Computed values

At the DFT (LDA) level, wurtzite CdSe [P63mc] (uniaxial [1-100] strain of -2.4%) shows a theoretical bandgap of 0.25 eV. In experiments on unstrained CdSe (hexagonal, P63mc), the band gap is 1.8 eV. According to GW (G0W0@HSE06), AuSbTe [C2/c] has a theoretical bandgap of 0.82 eV. According to DFT-HSE06, CaPuO4 (calcium plutonium oxide) [R-3m] (remark: doubtful) has a theoretical bandgap of 0.00 eV. According to TPSS, Ge2TiSiO8 [Pmmm] has a theoretical bandgap of 1.42 eV. At the MVS level, NaRhF6 (sodium rhodium fluoride) [R-3] (+1% (0001) biaxial strain) shows a theoretical bandgap of 0.00 eV. According to DFT-HSE06, TiW4Se10 (titanium tungsten selenide) [P-3m1] has a theoretical bandgap of 0.00 eV. At the DFT-HSE06 level, Sn3As2Se3Te3 [C2/m] shows a theoretical bandgap of 0.00 eV. According to HSE06+D3, β-oxygen (O) has a theoretical bandgap of 4.27 eV. At the DFT-PBEsol level, LaNiGa3 intermetallic [I4mm] (uniaxial [001] strain of +0.75%) shows a theoretical bandgap of 0.00 eV. According to HSE06+D3, CB4Cl6O [R3m] (under 1 GPa pressure) has a theoretical bandgap of 5.34 eV. According to PBEsol+SOC, YCl3 (yttrium chloride) [P63/m] has a theoretical bandgap of 3.93 eV. According to PBEsol+DMFT, ScTiNi intermetallic [P-62m] has a theoretical bandgap of 0.00 eV. At the DFT-HSE06 level, Mg2Mn2S3Se [C2/m] shows a theoretical bandgap of 2.62 eV. At the DFT-PBEsol level, Pt3Ni2CuAl6 [Cmmm] (-2.25% biaxial strain in the (001) plane, other dimensions held) shows a theoretical bandgap of 0.00 eV. According to evGW@r²SCAN, BaCu2Se2 [Pnma] (-1.5% biaxial strain in the (001) plane) has a theoretical bandgap of 1.30 eV. In the lab, unstrained BaCu2Se2 (Pnma) shows a band gap of 1.63 eV (diffuse reflectance). At the AM05 level, BaAl4Se7 (barium aluminum selenide) [C2/c] shows a theoretical bandgap of 1.84 eV. At the DFT-HSE06 level, MgTaCo2 intermetallic [Fm-3m] (with the lattice vectors of MgTaRu2) shows a theoretical bandgap of 0.00 eV. According to DFT-HSE06, InBiSe2 (indium bismuth selenide) [R3m] (R3m ordered phase, 40% dissimilar pairs) has a theoretical bandgap of 0.85 eV. At the DFT-PBEsol level, CoPt4 intermetallic [I4/mmm] (-0.8% (001) biaxial strain) shows a theoretical bandgap of 0.00 eV. At the DFT-HSE06 level, Sr2In6Si (strontium indium silicide) [P-3m1] shows a theoretical bandgap of 0.00 eV. At the DFT-r2SCAN level, TiRuSb2O8 [Amm2] shows a theoretical bandgap of 0.00 eV. At the WC level, Sr4PbO5 (strontium lead oxide) [I4] shows a theoretical bandgap of 2.66 eV. According to PBEsol+DMFT, SnHfMoS6 (tin hafnium molybdenum sulfide) [P3m1] (under 2 GPa pressure) has a theoretical bandgap of 0.00 eV. At the PBEsol+DMFT level, BaNi3Si (barium nickel silicide) [P4/nmm] (with the lattice vectors of BaAu3Si) shows a theoretical bandgap of 0.00 eV.